Simulation summary

## rhombohedral BaTiO3 [R3m], uniaxial strain ε = +1.5% along [11-20]
r2SCAN results
calculated band-gap energy: 2.61 eV
expt.: unstrained BaTiO3 (perovskite, P4mm): band gap 3.3 eV (approximate)

## tetragonal ZrAgAu [I4mm], cell parameters taken from TiAgAu
PBEsol results
lowest Γ-point phonon frequency excluding acoustic modes (imaginary reported as negative): 149.6 1/cm

## Y2AgGe [Amm2]
HSE06 results
shear sound speed (polycrystalline): 2.728 km s⁻¹
Debye temperature from elastic constants: 311.0 K

## La2SeO5 [Aem2]
LDA results
remark: doubtful: it includes the strain energy of another functional's geometry
formation energy per atom: -2.88 eV atom⁻¹

## tetragonal ScGaAl2N4 [P4mm]
HSE06 results
calculated band-gap energy: 1.90 eV

## monoclinic La6As2SbBi3 [C2/m]
r2SCAN results
lowest Γ-point phonon frequency excluding acoustic modes (imaginary reported as negative): 46.86 1/cm

## rhombohedral InGaAl2N4 [R-3m], under 20 GPa
PET-OMAD-S (machine-learned potential) results
average lattice thermal conductivity at 300 K: 18.91 W m-1 K-1
lattice thermal conductivity perpendicular to the c axis at 300 K: 21.77 W m-1 K-1
lattice thermal conductivity in the c direction at 300 K: 13.18 W m-1 K-1
lattice thermal conductivity (κ_xx + κ_yy + κ_zz)/3 at 300 K with one isotope per element: 19.02 W m-1 K-1

## orthorhombic HfGe2 [Cmcm], ε_biax = +1.5% in the (001) plane
HSE06 results
density of states within about 0.2 eV of the Fermi energy: 0.246 states/eV per atom
strain energy: 5.229 meV atom⁻¹
average in-plane normal stress (+ tensile, − compressive): 3.222 GPa

## orthorhombic HfMoTi2N4 [Pmmm]
HSE06 results
density of states within about 0.2 eV of the Fermi energy: 0.310 states/eV per atom

## 3R-CuGaO2, ε_biax = +1% in the (10-10) plane, all other strains zero
r2SCAN results
strain energy: 3.259 meV atom⁻¹
average in-plane normal stress (+ tensile, − compressive): 4.674 GPa

## rhombohedral Rh4Bi4Se3S [R3], uniaxial strain ε = +1.6% along [11-20]
PBEsol results
remark: doubtful: the gap is so narrow that the bands may be crossed or inverted
calculated minimum direct band gap: 0.633 eV

## orthorhombic YCuSnS3 [Ama2]
PET-OMat-S (machine-learned potential) results
average volume per atom: 22.1 A^3/atom

## monoclinic Ni4Ag [C2/m]
LDA results
density of states within about 0.4 eV of the Fermi energy: 1.481 states/eV per atom
spin polarization around the Fermi energy: -55.79 %
highest spin moment of any atom: 0.618 μ_B

## rhombohedral Ba2NF [R-3m], ε_biax = +2.4% in the (0001) plane
vdW-DF2 results
strain energy: 7.432 meV atom⁻¹
average in-plane normal stress (+ tensile, − compressive): 2.107 GPa

## trigonal Sn2SSe2Te [P3m1]
LDA results
formation energy per atom: -0.29 eV atom⁻¹

## rhombohedral GdRhH6 [R-3m]
HSE06 results
B_0: 79 GPa

## monoclinic GeIBr2 [C2/m]
HSE06+D3 results
calculated minimum direct band gap: 3.444 eV

## kesterite Cu2ZnSnS4, uniaxial strain ε = -1.5% along [001]
PBEsol results
average volume per atom: 19.3 A^3/atom
expt.: unstrained Cu2ZnSnS4 (I-4): volume 20.02 Å³/atom (293 K, diffraction)

## rhombohedral Zn2ScIn3O8 [R-3m]
SG4 results
lowest Γ-point phonon frequency excluding acoustic modes (imaginary reported as negative): 74.92 1/cm

## cubic ZrPt3B [Pm-3m]
r2SCAN results
density of states within about 0.2 eV of the Fermi energy: 0.830 states/eV per atom

## Ta2W2Al [I4/mmm], on the lattice of Ta2W2Cu
r2SCAN results
average distance from each atom to its closest neighbor: 2.725 angstrom
average Al-site bond length (8 nearest neighbors): 2.755 angstrom

## Sn3Si3GeC3 [Cm]
HSE06 results
average volume per atom: 16.8 A^3/atom

## hexagonal Ru5Ni [P-6m2]
rev-vdW-DF2 results
average volume per atom: 13.1 A^3/atom

## rhombohedral In2SeS [R3m]
PBEsol+D3 results
B_0: 37 GPa

## monoclinic MnFe2Ni3 [P2/m]
MEAM (force field) results
lowest Γ-point phonon frequency excluding acoustic modes (imaginary reported as negative): 59.84 1/cm

## rhombohedral GaSb3Se4Te2 [R3m], ε_biax = +1.6% in the (0001) plane
HSE06 results
calculated minimum direct band gap: 0.614 eV

## monoclinic Zn2Ga2Sn2Sb5As [C2]
LDA results
density of states within about 0.4 eV of the Fermi energy: 0.139 states/eV per atom

## cubic CoW [Pm-3m], cell parameters taken from CoFe
PBEsol results
remark: doubtful
average v_F: 4.288 10⁵ m/s

## hexagonal LaIrP [P63/mmc]
HSE06 results
remark: doubtful: it includes the strain energy of another functional's geometry
formation energy per atom: -1.29 eV atom⁻¹

## monoclinic Rh3Pt6Zn2Cd [C2/m]
r²SCAN+rVV10+SOC results
formation energy per atom: -0.27 eV atom⁻¹

## hexagonal close-packed Ru, uniaxial strain ε = +3% along [0001]
LDA results
remark: without LO-TO splitting
highest phonon wavenumber at q = 0 (without LO–TO splitting): 227 1/cm

## Ti2NbPd [Fm-3m]
AM05 results
formation energy per atom: -0.29 eV atom⁻¹